Calculated properties

| formula | symmetry | system | theory | calculated smallest direct gap [eV] | measured |
|---|---|---|---|---|---|
| SnGeSiN4(010) surface | P21/m, No. 11 | 4.7 Å thick film | r²SCAN+D3(BJ) | 0.342 | - |
| beta-lithium sulphate(100) surface | - | 8.1 Å thick film | LDA | 5.796 | - |
| Ge2Sb2Se5 | P-3m1 | sheet, 2 layers | LDA | 0.252 | - |
| wurtzite AlN | P63mc | - | HSE06 | 5.486 | band gap 6.2 eV (wurtzite, 300 K, direct) |
| K2MgH2F2 | I4/mmm | (001) surface, 13.3 Å film | PBE | 3.675 | - |
| TiO2(B) | C2/m | (001) surface, 6.3 Å film | PBEsol | 2.778 | bulk TiO2 (anatase, I41/amd): smallest direct gap 3.98 eV (experiment quoted from earlier work) |
| magnesium metasilicate(100) surface | C2/m, No. 12 | 12.3 Å thick film | HSE06@PBE | 6.628 | bulk MgSiO3 (enstatite, Pbca): band gap 8.8 eV (300 K, normal-incidence specular reflectance) |
| Sn2GeSi | R3m | (11-20) surface, 8.7 Å film, hydrogen-capped | PBE | 1.002 | - |